Computed values

Q: What does DFT-PBE give for GaAl3O6 in R3 (+2.25% shear strain between [1-100] and [11-20])?
A: The energy relative to the unstrained cell is 1.912 meV/atom and the shear stress is 3.020 GPa.

Task: estimate the DFT-PBEsol result for trigonal Sn4SiGe3 in P3m1, No. 156 (under biaxial strain of +3% in the (0001) plane, other dimensions fixed).
Answer: density of states within about 0.2 eV of the Fermi level 0.108 states/eV per atom, energy relative to the unstrained cell 17.58 meV/atom and mean in-plane stress, positive in tension 3.295 GPa

Q: What does LDA (VWN) give for trigonal AlBaSiH in P3m1, No. 156 (+1% equibiaxial strain in (0001))?
A: The theoretical band gap is 0.60 eV.

Task: estimate the PET-MAD-S 1.6 (machine-learned potential) result for RbMg2AsS in I-4m2.
Answer: formation energy -0.99 eV per atom

Q: What does PET-OMat-S (machine-learned potential) give for trigonal In4Al4Sb5As3 in P3m1, No. 156 (remark: without LO-TO splitting)?
A: The highest zone-center phonon is 335 cm⁻¹.

Task: estimate the DFT (LDA) result for a two-dimensional structure of HfSSe (remark: doubtful).
Answer: ionization energy 5.79 eV

Q: What does WC give for tetragonal LiKTe in P4/nmm, No. 129 (-1.5% equibiaxial strain in (001))?
A: The theoretical band gap is 2.49 eV.

Task: estimate the DFT-PBEsol result for Pt10Zn3Sn3 in Amm2 (-2.4% biaxial strain in the (100) plane).
Answer: longest distance from Zn to its first shell of neighbours 3.115 Å and strain normal to the (100) plane 3.129 %

Task: estimate the DFT-PBE result for Hf2ZrC3 in P-3m1.
Answer: density of states within about 0.2 eV of the Fermi level 0.143 states/eV per atom

Task: estimate the SevenNet-0 (machine-learned potential) result for trigonal Pb3S2Se in P-3m1, No. 164 (uniaxial strain ε = +0.75% along [0001]).
Answer: lowest optical phonon at the zone centre (negative if imaginary) 32.43 cm⁻¹

Q: What does SevenNet-0 (machine-learned potential) give for rhombohedral Ge9Si in R3m, No. 160 (-1% equibiaxial strain in (0001))?
A: The volume is 23.1 Å³ per atom.

Task: estimate the rVV10 result for trigonal MgGe2SiO5 in P3m1, No. 156 (remark: doubtful: the gap is so narrow that the bands may be inverted).
Answer: hole mass (harmonic mean over directions) 1.732 m_e

Q: What does LAK give for Ga4BAs5 in R3m (remark: doubtful: the gap is so narrow that the bands may be inverted)?
A: The electron effective mass is 0.08 electron masses.

Q: What does DFT-PBE give for hexagonal V2CuAuSe4 in P-6m2, No. 187 (P = 10 GPa)?
A: The density of states within about 0.2 eV of the Fermi level is 0.406 states/eV per atom.

Task: estimate the MS2 result for a two-dimensional structure of SnI2 (same cell size and shape as GeI2).
Answer: ionization energy 5.57 eV

Q: What does DFT (r2SCAN) give for tetragonal Ni4LuP2 in P42/mnm, No. 136 (+1.5% equibiaxial strain in (100))?
A: The volume is 12.6 Å³ per atom.

Task: estimate the DFT-PBE result for In2Ga3P4As in Imm2 (+0.8% biaxial strain in the (010) plane).
Answer: volume 23.9 Å³ per atom

Q: What does PET-MAD-S 1.6+D3(BJ) (machine-learned potential) give for YSbI6 in R3?
A: The volume is 41.7 Å³ per atom.

Task: estimate the DFT (r2SCAN) result for tetragonal InAuO2 in P4/mmm, No. 123.
Answer: density of states within about 0.2 eV of the Fermi level 0.355 states/eV per atom and mean Fermi velocity 2.621 10⁵ m/s

Q: What does MACE-MPA-0 (machine-learned potential) give for MoFeB in P-62m?
A: The lowest optical phonon at the zone centre (negative if imaginary) is 134.8 cm⁻¹.

In experiments on Y2O3 (Ia-3), the volume is 15.07 Å³/atom (298 K, diffraction).
Q: What does DFT-PBE give for Y2O3 in P42/mcm?
A: The volume is 16.3 Å³ per atom.

Q: What does WC give for tetragonal Nb4Ta3N7 in I4mm, No. 107?
A: The density of states within about 0.4 eV of the Fermi level is 0.456 states/eV per atom.

Task: estimate the DFT-PBEsol result for ErPt2Si2 in I4/mmm.
Answer: volume 16.7 Å³ per atom

Task: estimate the DFT (r2SCAN) result for orthorhombic SnCoMgO4 in Pnma, No. 62.
Answer: largest spin moment on one atom 2.690 μB

Task: estimate the DFT (LDA) result for trigonal Al3PAsSb in P3m1, No. 156.
Answer: formation energy -0.39 eV per atom

Q: What does rev-vdW-DF2 give for trigonal GeBiSb3S7 in P3m1, No. 156?
A: The density is 5.035 g/cm³, the mean distance to the nearest neighbour is 2.719 Å, the lattice constant a is 3.925 Å, the lattice constant c is 21.54 Å and the mean distance from the S site to its first shell of neighbours is 2.792 Å.

Q: What does DFT-PBE give for trigonal PbSi2 in P3m1, No. 156?
A: The volume is 26.3 Å³ per atom.

Q: What does DFT-PBEsol give for rhombohedral CrZr2HfF12 in R-3m, No. 166?
A: The volume is 17.9 Å³ per atom.

Q: What does rev-vdW-DF2 give for rhombohedral GaTlSeTe in R3m, No. 160 (remark: doubtful: it includes the strain energy of another functional's geometry)?
A: The formation energy is -0.19 eV per atom.

Task: estimate the DFT-PBE result for orthorhombic Cu3InO2 in Pmma, No. 51.
Answer: lattice constant a 7.067 Å, lattice constant b 5.854 Å, lattice constant c 4.660 Å, density 5.813 g/cm³ and mean distance to the nearest neighbour 1.953 Å

Q: What does DFT (r2SCAN) give for BiVTe4 in P-6m2 (remark: doubtful: it includes the strain energy of another functional's geometry)?
A: The formation energy is -0.07 eV per atom.

Task: estimate the PET-OMat-S (machine-learned potential) result for ScBi2TiO6 in R3.
Answer: elastic constant C44 46.28 GPa, Poisson's ratio (Hill average) 0.340, longitudinal speed of sound in a polycrystal 4.660 km/s, transverse speed of sound in a polycrystal 2.292 km/s and elastic Debye temperature 323.6 K